formula; space group; system; functional; remark; mean atomic volume [Å3/atom]; observed
SnSeTe; P-3m1; -; rVV10; -; 29.3; -
orthorhombic InS; -; -; LDA; -; 22.0; volume 23.29 Å³/atom (diffraction)
LaCl; C2/m; -; optPBE-vdW; -; 33.5; -
RhCoTa; C2/m; -1.5% equibiaxial strain in (001); optB86b-vdW; -; 13.6; -
SnCu₂Ag₂; I4mm; -; LDA; doubtful: it relaxed to a cell whose proportions differ from the given one's by over 8%; 15.5; -
Ta₂SrBa₃O₉; P-3m1; +1% equibiaxial strain in (0001); PBEsol; -; 15.4; unstrained Ta2SrBa3O9 (P63/mmc): volume 16.34 Å³/atom (diffraction)
Zr3In; Pm-3n; -; PBEsol; -; 21.7; Zr3In (Pm-3m): volume 22.18 Å³/atom (diffraction)
PtSrBaI; P2₁/m; -; PET-MAD-S 1.6 (machine-learned potential); -; 34.8; -
TiSi₃C₄; P3m1; +1.6% strain applied along the [1-100] axis; PET-OMat-S (machine-learned potential); -; 11.3; -
AlB2-type ScB₂; P6/mmm; -; PBEsol; -; 9.8; volume 10.08 Å³/atom (diffraction)
AuCs₂Br; R-3m; -; SevenNet-0 (machine-learned potential); -; 51.4; -
Rb2LiBi; Cmcm; -1% biaxial strain in the (001) plane; PBEsol; -; 39.6; -